Q: What does PBE give for the (010) surface plane of Nb2VSn (space group Ama2, orthorhombic) (film 11.0 angstroms in thickness)?
A: The density of states within about 0.2 eV of the Fermi level is 1.154 states/eV per atom.

Task: estimate the LDA result for a (001) slab of CoPt (film thickness ~9 Å, {311}-oriented with respect to the parent cubic axes).
Answer: density of states within about 0.2 eV of the Fermi level 1.331 states/eV per atom, spin polarisation near the Fermi level -66.46 % and largest spin moment on one atom 1.880 μB

Q: What does r2SCAN give for the (110) surface of β-SrSi2 (space group I41/amd) (14.0 Å film)?
A: The density of states within about 0.2 eV of the Fermi level is 0.320 states/eV per atom.

Q: What does PBE give for the (10-10) surface plane of Zr2VN3 (space group P-3m1, trigonal) (film 8.1 angstroms in thickness) (remark: doubtful)?
A: The density of states within about 0.2 eV of the Fermi level is 0.485 states/eV per atom.

Q: What does r2SCAN give for the (110) surface of marcasite FeTe2 (space group Pnnm) (11.9 Å film) (remark: doubtful)?
A: The density of states within about 0.2 eV of the Fermi level is 0.731 states/eV per atom.

Task: estimate the PBEsol result for the (100) surface of SrNi2Ge2 (space group I4/mmm) (6.3 Å film).
Answer: density of states within about 0.2 eV of the Fermi level 0.494 states/eV per atom

Q: What does PBE+D3(BJ) give for a sheet of MoTe2 (space group P21/m) (2 layers)?
A: The density of states within about 0.2 eV of the Fermi level is 0.312 states/eV per atom.

Task: estimate the LDA result for the (110) surface plane of HfTiC2 (space group P4/mmm, tetragonal) (film 8.9 angstroms in thickness).
Answer: density of states within about 0.2 eV of the Fermi level 0.179 states/eV per atom

Q: What does PBE give for the (100) surface of HfTiCSi (space group Pmn21) (7.6 Å film)?
A: The density of states within about 0.2 eV of the Fermi level is 0.435 states/eV per atom.

Q: What does PBE give for the (100) surface plane of umangite (Cu3Se2) (film 9.6 angstroms in thickness)?
A: The density of states within about 0.2 eV of the Fermi level is 0.728 states/eV per atom.

Q: What does LDA give for an ultrathin sheet of TiSnSSe3 (space group Pm, monoclinic) (1 monolayer)?
A: The density of states within about 0.2 eV of the Fermi level is 0.209 states/eV per atom.

Task: estimate the PBEsol+SOC result for the (010) surface of NbW (space group Cmmm) (15.9 Å film).
Answer: density of states within about 0.2 eV of the Fermi level 0.788 states/eV per atom

Task: estimate the PBE result for CuCoAl2 (space group P4/mmm, tetragonal).
Answer: density of states within about 0.2 eV of the Fermi level 0.464 states/eV per atom and mean Fermi velocity 4.491 10⁵ m/s

Q: What does PBE give for the (100) surface plane of Ru2PAs (space group Pmn21, orthorhombic) (film 9.6 angstroms in thickness)?
A: The density of states within about 0.2 eV of the Fermi level is 0.683 states/eV per atom.

Q: What does PW91 give for the (11-20) surface plane of TaNbN (space group P3m1, trigonal) (film 6.2 angstroms in thickness)?
A: The density of states within about 0.2 eV of the Fermi level is 0.708 states/eV per atom.

Task: estimate the PBEsol result for a (001) film of WGeSi (about 12 Å thick ({101} on the underlying tetragonal axes), with Pd for the outermost Ge).
Answer: density of states within about 0.2 eV of the Fermi level 0.690 states/eV per atom

Task: estimate the SCAN result for the (001) surface of Li (space group Fm-3m) (15.1 Å film).
Answer: density of states within about 0.2 eV of the Fermi level 0.479 states/eV per atom

Task: estimate the r2SCAN result for Al2Cu (space group P-3m1, trigonal).
Answer: density of states within about 0.2 eV of the Fermi level 0.216 states/eV per atom and mean Fermi velocity 10.76 10⁵ m/s

Q: What does PBE give for the (110) surface plane of CsRb (space group Pm-3m, cubic) (film 8.1 angstroms in thickness)?
A: The density of states within about 0.2 eV of the Fermi level is 1.088 states/eV per atom.

Q: What does PBEsol give for Si5C2Ge3 (space group Cm, monoclinic)?
A: The density of states within about 0.2 eV of the Fermi level is 0.118 states/eV per atom.

Q: What does PBEsol give for Ni2GeNb (space group Pmmn)?
A: The density of states within about 0.2 eV of the Fermi level is 0.927 states/eV per atom.

Q: What does r2SCAN give for ThCr2Si2-type LaCo2P2?
A: The density of states within about 0.2 eV of the Fermi level is 0.606 states/eV per atom, the spin polarisation near the Fermi level is 29.34 % and the largest spin moment on one atom is 0.581 μB.
In the lab, LaCo2P2 (I4/mmm) shows an ordered moment of 0.44 μB (for Co, by neutron diffraction, on a polycrystal).

Q: What does r2SCAN give for the (010) surface plane of CoAl6 (space group Immm, orthorhombic) (film 3.8 angstroms in thickness)?
A: The density of states within about 0.2 eV of the Fermi level is 0.425 states/eV per atom.

Task: estimate the r2SCAN result for the (111) surface plane of fluorite-type CoSi2 (film 18.6 angstroms in thickness).
Answer: density of states within about 0.2 eV of the Fermi level 0.467 states/eV per atom

Task: estimate the PBE result for CoAg (space group P-6m2, hexagonal).
Answer: density of states within about 0.2 eV of the Fermi level 1.092 states/eV per atom, mean Fermi velocity 3.158 10⁵ m/s, spin polarisation near the Fermi level -72.96 % and largest spin moment on one atom 1.805 μB

Q: What does LDA give for a (100) slab of NiPt (film thickness ~9 Å, {111}-oriented with respect to the parent cubic axes)?
A: The density of states within about 0.2 eV of the Fermi level is 1.852 states/eV per atom, the spin polarisation near the Fermi level is -55.17 % and the largest spin moment on one atom is 0.771 μB.

Q: What does LDA give for TaSnS3Se (space group Pm, monoclinic)?
A: The density of states within about 0.2 eV of the Fermi level is 0.372 states/eV per atom.

Q: What does PBE give for the (010) surface plane of W2MoSi6 (space group Fmmm, orthorhombic) (film 7.9 angstroms in thickness)?
A: The density of states within about 0.2 eV of the Fermi level is 0.591 states/eV per atom.

Task: estimate the WC result for MoPt (space group Pmma).
Answer: density of states within about 0.2 eV of the Fermi level 0.742 states/eV per atom and mean Fermi velocity 3.653 10⁵ m/s

Q: What does LDA give for the (100) surface of Pt2GeSi (space group Pmn21) (7.3 Å film)?
A: The density of states within about 0.2 eV of the Fermi level is 0.402 states/eV per atom.

Q: What does PBE give for a (10-10) slab of Ru (t ≈ 9 Å, outermost Ru atoms replaced with Ni)?
A: The density of states within about 0.2 eV of the Fermi level is 1.594 states/eV per atom, the spin polarisation near the Fermi level is -1.03 % and the largest spin moment on one atom is 0.057 μB.

Q: What does r2SCAN give for the (010) surface plane of ZrTi2N3 (space group Immm, orthorhombic) (film 4.4 angstroms in thickness)?
A: The density of states within about 0.2 eV of the Fermi level is 0.530 states/eV per atom.